When Rb$_{3}$ScBr$_{6}$ (space group P2$_{1}$/c) is calculated with HSE06, the calculated band gap is 4.61 eV. When LiNi$_{8}$Ga$_{3}$O$_{16}$ (space group C2) is calculated with r2SCAN, the magnetic moment per atom is 0.07 μB/atom. We ran the tool for HSE06 with many-body dispersion on AlSiS3 (space group R-3) (scheme: MBD-FI, parts: layers) and found that its HSE06 exfoliation energy without dispersion correction is -2.5 meV/Å^2. When Ac3SiN4F (space group I4/mcm) is calculated with r2SCAN, the r2SCAN electronic dielectric constant is 6.38. In the lab, BaCaGa4O8 (Imm2) shows a volume of 14.01 Å³/atom (293 K, diffraction). We ran r2SCAN on BaCaGa$_{4}$O$_{8}$ (space group Imm2) and found that its atomic volume is 14.0 Å^3/atom. When Sr$_{3}$Ge$_{2}$Sb$_{4}$ (space group P2$_{1}$/c) is calculated with r²SCANh, the atomic volume is 33.2 Å^3/atom. We ran r2SCAN on Nb4Co3NiSn4 (space group P-43m) and found that its E$_{form}$ is -0.27 eV per atom. We ran r2SCAN on Mg$_{2}$Hg$_{8}$SeS$_{9}$ (space group P$\bar{4}$m2) and found that its r2SCAN electronic dielectric constant is 8.91. We ran HSE06 on SrNdGaO4 (space group P4/nmm) (remark: 4f levels left out) and found that its calculated band gap is 3.12 eV. When Th5Pd2Au (space group I4/mcm) is calculated with r2SCAN, the atomic volume is 26.5 Å^3/atom. When the (01$\bar{1}$) surface plane of Bi$_{16}$O$_{7}$SF$_{32}$ (space group P1) is calculated with r²SCAN+rVV10, the surface energy γ is 0.52 J/m². When NaLi$_{3}$Mg$_{4}$Sb$_{4}$O$_{16}$ (space group I$\bar{4}$2d) is calculated with r2SCAN, the magnetic moment per atom is 0.00 μB/atom. We ran r2SCAN on the (10$\bar{1}$4) surface plane of calcite lutetium borate (space group R$\bar{3}$c) and found that its surface energy γ is 0.99 J/m². We ran r²SCAN+rVV10 on ordered Cd$_{0.5}$Zn$_{0.5}$S (space group R32) and found that its atomic volume is 27.4 Å^3/atom. When KCoGa$_{4}$ (space group Pmma) is calculated with r²SCAN+rVV10, the atomic volume is 19.9 Å^3/atom. We ran r2SCAN on K2Ca(SO4)2 (space group R-3m) and found that its modulus of elasticity in shear is 26 GPa and its Young's modulus (Y) is 68 GPa.